Simulation summary

1. Pd6ZnHg in P-6m2: PBEsol (remark: doubtful: it includes the strain energy of another functional's geometry) energy of mixing from Pd3Zn and Pd3Hg in the P63/mmc structure 19.25 meV/atom
2. CoFe2, (010) thin film, thickness ≈ 8 Å, indexed as {110} in the underlying cubic cell: r²SCAN magnetic moment 2.4 μB/atom
3. ordered Ga0.5Al1.5O3 in R3, Ga-site Ge (GeGa), substitution level 1/4: PBEsol lattice constant a 4.853 Å, lattice constant c 13.15 Å, mean distance from the doped site to its 6 nearest neighbours 2.080 Å, change in volume per atom 1.112 %
4. (100) AgCo2Cu4 surface in C2/m, 15.8 Å slab: vdW-DF-C09 work function 4.6 eV
5. N3V2 in P-3m1: PBEsol density of states within about 0.2 eV of the Fermi level 0.471 states/eV per atom
6. HfCo2 in Fd-3m, Fe substituting for Co, 1 in 16: RPBE density of states within about 0.4 eV of the Fermi level 1.204 states/eV per atom
7. (11-20) AlCo surface in P-6m2, 6.8 Å slab: PBEsol computed band gap 0.0 eV [experimental value: bulk AlCo (Pm-3m): band gap = 0 eV (metallic, no gap)]
8. AgRu in P-6m2: PBEsol formation energy 0.6 eV/atom
9. C15 HfW2: PBE density of states within about 0.4 eV of the Fermi level 0.451 states/eV per atom
10. ordered W0.5Mo0.5S2 in R3m, neutral W vacancy defect (VW), simulation box of 24 atoms: PBE+D3(BJ) (remark: doubtful: the moment doesn't fit the electron count, so bands are partly filled on this k-mesh) computed gap between filled and empty levels 0.000 eV
11. GaInO4Zn in R3m: r²SCAN lattice constant a 3.311 Å, lattice constant c 25.76 Å
12. BiSbSeTe2 in P1, Bi-site Sn (SnBi) (next to 4 Se and 2 Te), substitution level 1/6: PBE+D3(BJ) substitution energy 0.1 eV
13. NiAs-type SnCu in P63/mmc, (10-10) surface, 10.7 Å film: LDA work function 4.5 eV
14. WCoSi4 in P4/mmm, neutral W interstitial, 24-atom cell: PBE density of states within about 0.4 eV of the Fermi level 0.375 states/eV per atom
15. (001) rock-salt MgS surface in Fm-3m, 12.9 Å slab: PET-OMAD-S+D3(BJ) (machine-learned potential) surface energy 0.8 J/m2
16. InGa4N5 in R3m, Zn substituting for Ga (site 2 of 4), 1 in 12: SCAN computed widest gap near the Fermi level 0.937 eV, computed gap between filled and empty levels 0.000 eV [experimental value: InGa4N5 (alloy, P63mc): band gap = 2.66 eV (film, 45 nm, band-edge photoluminescence peak)]
17. ClCs, (110) thin film, approx. thickness 8 Å, Rb instead of the outermost Cs: PBE0@PBE computed smallest direct gap 6.272 eV
18. AlGaN3Sc in I4mm: PBEsol lattice constant a 3.048 Å, lattice constant c 12.61 Å, density 5.205 g/cm³, mean distance to the nearest neighbour 2.030 Å, shortest distance between two atoms 1.982 Å
19. (11-20) AuGeSc surface in P6_3mc, 4.4 Å slab: r²SCAN work function 4.3 eV
20. (11-20) Hg surface in P6_3/mmc, 21.1 Å slab: PBEsol mean distance to the nearest neighbour 3.128 Å, shortest distance between two atoms 3.082 Å
21. gray Se: vdW-DF2 volume 29 Å³/atom [experimental value: volume = 26.10 Å³/atom (diffraction)]
22. CdHg6Se2Te5 in R3m, Te-site Sb (SbTe) (site 5 of 5), x_Sb = 6.67%: PBEsol (remark: doubtful) net spin moment of the cell 0.006 μB, largest spin moment on one atom 0.001 μB
23. Pt3Te2 in I4/mmm, two-dimensional structure, 1 layer thick: PBE+D3(BJ) work function 3.7 eV
24. ClCsI2Pb in P4/mmm: PET-OMAD-S (machine-learned potential) shear modulus (Hill average) 6.60 GPa, Young's modulus (Hill average) 17.68 GPa, highest zone-centre vibration of the computed cell 122.2 cm⁻¹, Poisson's ratio (Hill average) 0.339, longitudinal speed of sound in a polycrystal 2.389 km/s, transverse speed of sound in a polycrystal 1.179 km/s
25. InO4ScZn in R3m, O-site F (FO) (next to 1 Sc and 3 Zn), substitution level 1/16: PBEsol lattice constant a 3.418 Å, lattice constant c 26.68 Å, mean distance from the doped site to its 4 nearest neighbours 2.250 Å, change in volume per atom 1.988 %
26. TaNbC in P3m1, (11-20) surface, 6.3 Å film: PBE surface energy 3.3 J/m2
27. (110) cubic GaP surface, 13.5 Å slab: rSCAN electron affinity 4.4 eV [experimental value: electron affinity = 3.45 eV (single crystal, (110) face, cleaved surface, approximate preliminary value, photoemission)]
28. Al2GaO6Sc in Cm, neutral Al vacancy defect (VAl) (site 2 of 2), 30-atom supercell, elemental reference states: revPBE (remark: doubtful: it includes the strain energy of another functional's geometry) formation energy 11.7 eV
29. (010) ordered Hf0.5Zr0.5O2 surface in P2_1/c, 9.7 Å slab: PBEsol electron affinity 3.6 eV
30. InGaS2 in P3m1, sheet, 1 layer: PBE+D3(BJ) mean distance to the nearest neighbour 2.448 Å, height between the outermost atoms 4.951 Å, lattice constant a 3.725 Å
31. Al6PAs3Sb2 in P1, S substituting for As (site 3 of 3), 1 in 6: LDA (remark: doubtful: it includes the strain energy of another functional's geometry) substitution energy -0.1 eV
32. NbWS4 in Pmma: r2SCAN+rVV10 density of states within about 0.4 eV of the Fermi level 0.439 states/eV per atom